DFT results

In experiments on CdGa4Sb4Te (alloy, F-43m), the band gap is 0.8 eV (300 K, handbook value). monoclinic CdGa$_{4}$Sb$_{4}$Te in Cm was studied in HSE06 hybrid DFT, where its calculated bandgap energy equals 0.88 eV.
Within r2SCAN meta-GGA, Mn3Co4Al in Im-3m is found to have an atomic volume of 11.4 Å³ per atom.
Within GW (G0W0 from r2SCAN), rhombohedral Br$_{6}$RhSnTl in R3 (start: r²SCAN) is found to have a calculated bandgap energy of 2.62 eV.
Within r2SCAN meta-GGA, Ni3Be4 in P42/mnm is found to have an atomic volume of 9.2 Å³ per atom.
Within HSE06 hybrid DFT, SrV8O20 in P2 is found to have a magnetic moment of 0.00 μ_B/atom.
Within r2SCAN meta-GGA, trigonal CdMg$_{5}$Sn$_{3}$ in P3m1 is found to have a D$_{calc}$ of 4.21 g cm⁻³, a formation energy ΔE$_{cp}$ relative to the most competing phases of 12 meV per atom, an E$_{coh}$ per atom of 2.36 eV atom⁻¹ and a density of states at the Fermi level of 0.07 per eV per atom.
monoclinic Bi$_{2}$MnO$_{4}$ in P2$_{1}$ was studied in r2SCAN+rVV10, where its max. atomic moment equals 3.97 μB, its μ$_{0M}$ equals 0.00 T and its E(lowest non-FM order) − E(FM) equals -82 meV per magnetic atom.
Within r2SCAN+rVV10, tetragonal ordered Ba$_{0.2}$Sr$_{0.6}$Ca$_{0.2}$O in I4mm is found to have an atomic volume of 17.3 Å³ per atom.
Within r2SCAN meta-GGA, orthorhombic Mn$_{7}$O$_{12}$Zr in Immm is found to have an atomic volume of 10.1 Å³ per atom.
Within AFQMC on cohesion (against r2SCAN), RbAgF4 in C2/m is found to have an AFQMC correction to the cohesive energy of -0.17 eV atom⁻¹.
Ba2RhIr2B2 in C2/m was studied in r2SCAN meta-GGA, where its atomic volume equals 18.0 Å³ per atom.
Li3MgNi4O8 in R-3m was studied in r2SCAN meta-GGA, where its ΔH$_{f}$ equals -1.66 eV atom⁻¹.
Within r2SCAN+rVV10, Cs6OCl4 in R-3c is found to have a calculated bandgap energy of 2.50 eV.
Within HSE06+D3, AlSeBr in Pnnm is found to have a ΔH$_{f}$ of -1.08 eV atom⁻¹.
Within HSE06 hybrid DFT, rhombohedral KNbS$_{2}$ in R-3m is found to have a calculated bandgap energy of 1.26 eV.
hexagonal C$_{2}$RhTi$_{3}$ in P6$_{3}$/mmc was studied in r2SCAN meta-GGA, where its atomic volume equals 11.8 Å³ per atom.
triclinic Cu$_{5}$I$_{13}$Ti$_{2}$ in P1 was studied in HSE06 hybrid DFT, where its calculated bandgap energy equals 1.02 eV.
orthorhombic H$_{2}$InRb in Cmcm was studied in r2SCANh, where its calculated min. direct gap equals 1.64 eV and its D$_{calc}$ equals 3.54 g cm⁻³.
Within r2SCAN+rVV10, cubic ordered Cs$_{0.5}$K$_{0.5}$GeCl$_{3}$ in Fm-3m is found to have a magnetic moment of 0.00 μ_B/atom.
CdNi2O3 in P-3m1 (start: r²SCAN) was studied in DFT (r2SCAN), where its r²SCAN bandgap before the G₀W₀ correction equals 1.22 eV.
Within PBEsol+DMFT at 600 K with a fixed double counting, paramagnetic, LuMn5Bi6 in C2/m (double counting: fixed, kelvin: 600) is found to have a gap in the paramagnetic DMFT spectral function of 0.0 eV, a largest screened local moment along one axis from paramagnetic DMFT of 3.7 μB and a largest single-axis instantaneous local moment from dynamical mean-field theory of 3.81 μB.
tetragonal BKLi$_{2}$N$_{2}$ in I4/mmm was studied in r2SCAN+rVV10, where its calculated bandgap energy equals 3.82 eV.
Rb2Mn2O3(TeO3)2 in R3m was studied in r2SCAN+U, where its ΔH$_{f}$ equals -1.60 eV atom⁻¹.
Within r2SCAN+U, CsFeMo2O8 in P-3 is found to have a shear modulus μ of 16 GPa and a modulus of elasticity of 36 GPa.